Simulation summary

Calculations on Sr2PdGaN (P21/m) with r²SCAN yield a Drude plasma frequency of 2.71 eV, a r.m.s. Fermi speed of 4.82 ×10⁵ m/s, a product of electrical resistivity ρ and carrier mean free path λ of 35.4 ×10⁻¹⁶ Ω m², a lowest plasma frequency ω_p of 1.65 eV, a highest plasma frequency ω_p in any direction of 4.06 eV and a ρ_0λ along the best axis of 18.4 ×10⁻¹⁶ Ω m².

Calculations on LuTiO3 (Cc) with r2SCAN+U shifted to the HSE06 gap yield a theoretical offset of the absorption onset above the band gap of 0.19 eV, an energy at which direct absorption first reaches 10 per micrometre of 2.32 eV, a direct absorption coefficient at 589 nm of 7.2 per μm and an ideal PCE at 0.5 μm absorber thickness (direct transitions only) of 25.2 %.

With r²SCAN, we obtain for Rh2Zn6Ga (C2/m) a real relative permittivity (n² − k²) at 633 nm of 1.4 and an imaginary permittivity ε″ at 633 nm of 16.

With r²SCAN, we obtain for La2YSnO (P4/mmm) a D(E_F) of 0.75 per eV per atom.

With r2SCAN+rVV10, we obtain for C12H17NO3S (P-1) a modulus of rigidity (G) of 6.5 GPa, a modulus of elasticity of 16.7 GPa, a negative ratio of transverse to axial strain of 0.28, a crystal density of 1.41 g cm⁻³, a bulk modulus (K) of 11.8 GPa and an elastic anisotropy (universal index) of 1.4.

With r²SCAN, we obtain for CuCo5S8 (F-43m) an interband ε_2 at 0.5 eV of 23, an interband ε_2 at 0.75 eV of 18, an interband ε_2 at 1 eV of 21, an interband ε_2 at 1.25 eV of 12, an interband ε_2 at 1.5 eV of 11 and an interband ε_2 at 2 eV of 13.

Calculations on Sm-211 (BaSm2CuO5) with r2SCAN+U yield an average volume per atom of 14.4 Å³ per atom. Experimentally, BaSm2CuO5 (Pnma) has a volume of 14.42 Å³/atom (diffraction).

With r²SCAN, we obtain for Sc5ZrZn4 (P4/mmm) a n(Sc 3d) per atom summed over filled states of 2.1, an occupied Sc 3d band centre relative to E_F of -1.42 eV, a n(Zr 4d) per atom summed over filled states of 3.3, an occupied Zr 4d band centre relative to E_F of -0.99 eV, a n(Zn 3d) per atom summed over filled states of 9.9 and an occupied Zn 3d band centre relative to E_F of -7.23 eV.

With r2SCAN + SOC, we obtain for KNaLaBiO5 (P4/nmm) a r²SCAN bandgap including SOC of 1.86 eV.

Calculations on Tl2SrHgBr6 (R3) with r2SCAN+rVV10 yield an n-type DOS effective mass of 2.1 m₀, an electron effective density of states (Nc) at 300 K of 7.7e+19 cm⁻³, an energy difference between the first and second conduction bands of 1.68 eV, an effective mass of holes of 3.7 m₀, a hole density-of-states effective mass of 6.4 m₀ and an effective density of states in the valence band at 300 K of 4e+20 cm⁻³.

With r²SCAN, we obtain for BiPd2Se3 (P-3m1) an unscreened Drude plasma energy of 3.42 eV, a lowest plasmon frequency of 17.99 eV, a −ε_1/ε_2 at 633 nm of 0.28, a fraction of incident sunlight absorbed by an opaque specimen of 38 %, a light transmittance τ_v of a 10 nm layer of 24 % and a width of the hyperbolic region of 0.00 eV.

With r²SCAN, we obtain for Ba3Ga2Al2 (Immm) a n(Al 3p) per atom summed over filled states of 2.5 and an occupied Al 3p band centre relative to E_F of -2.04 eV.

Calculations on AcBrCl2 (Pm) with r2SCAN+rVV10 yield an average net Bader charge per Ac atom of 2.24 e, an average net Bader charge per Br atom of -0.71 e and an average net Bader charge per Cl atom of -0.77 e.

With r²SCAN, we obtain for RaUSi2O8 (Cmcm) an average net Bader charge per Ra atom of 1.74 e, an average net Bader charge per U atom of 3.07 e, an average net Bader charge per Si atom of 3.35 e and an average net Bader charge per O atom of -1.44 e.

Calculations on C11H5F4NO (P-1) with r2SCAN+rVV10 yield a n(C 2p) per atom summed over filled states of 2.5, an occupied C 2p band center relative to the valence band maximum of -5.47 eV, a n(H 1s) per atom summed over filled states of 0.6, an occupied H 1s band center relative to the valence band maximum of -6.66 eV, a n(O 2p) per atom summed over filled states of 4.7 and an occupied O 2p band center relative to the valence band maximum of -3.30 eV.

Calculations on Sr2AgAu3Zn4 (P-4m2) with r²SCAN yield an average net Bader charge per Sr atom of 1.45 e, an average net Bader charge per Ag atom of -0.42 e, an average net Bader charge per Au atom of -1.11 e and an average net Bader charge per Zn atom of 0.21 e.

With r²SCAN, we obtain for BaPd2In (P63/mmc) a magnitude of the Pd quadrupole coupling constant of 145 MHz, a highest Pd NQR frequency of 43.4 MHz, an EFG V_zz (In) of 19.7 ×10²¹ V/m², an asymmetry parameter of the electric field gradient at In of 0.00, a magnitude of the In quadrupole coupling constant of 368 MHz and a highest In NQR frequency of 61.3 MHz.

Calculations on K4La3BiS8 (R-3m) with r2SCAN+rVV10 yield a ΔE_f of -1.89 eV/atom.

With r2SCAN+U, we obtain for Na3CoO3 (P-1) a band-gap shift per unit pressure of -6.2 meV/GPa, a theoretical ∂E_g/∂(ln V) of 0.35 eV, a theoretical direct-gap volume deformation potential a_V of 0.30 eV, a logarithmic volume derivative of the magnetic moment of 0.02 and a bulk modulus (K) of 56.4 GPa.

Calculations on CaMg2Pd2As2 (R-3m) with r²SCAN yield a Drude plasma frequency of 3.50 eV, a r.m.s. Fermi speed of 6.55 ×10⁵ m/s, a product of electrical resistivity ρ and carrier mean free path λ of 27.0 ×10⁻¹⁶ Ω m², a lowest plasma frequency ω_p of 3.44 eV, a highest plasma frequency ω_p in any direction of 3.53 eV and a ρ_0λ along the best axis of 25.7 ×10⁻¹⁶ Ω m².

Calculations on Cs2RbPa2O7 (I4/mmm) with r²SCAN yield a volume-normalized absorption cross section of a small nanosphere in water (400–700 nm) of 3.4 μm²/μm³ and a volume-normalized absorption cross section of a small nanosphere in water (700–1350 nm) of 7.0 μm²/μm³.

Calculations on FeInNpO6 (P42nm) with r2SCAN+U yield a distance to the convex hull of 17 meV per atom and a crystal density of 7.42 g cm⁻³.

With r²SCAN, we obtain for Ir2CuGa (Fm-3m) a mean Bader basin volume V_Bader of Ir of 17.1 Å³, a mean Bader basin volume V_Bader of Cu of 9.5 Å³ and a mean Bader basin volume V_Bader of Ga of 9.6 Å³.

With r²SCAN, we obtain for LaOsO5 (C2/c) an effective electron mass along a* of 1.3 m₀, an electron effective mass along the b axis of 2.9 m₀ and an effective mass of electrons along the crystallographic c axis of 5.7 m₀.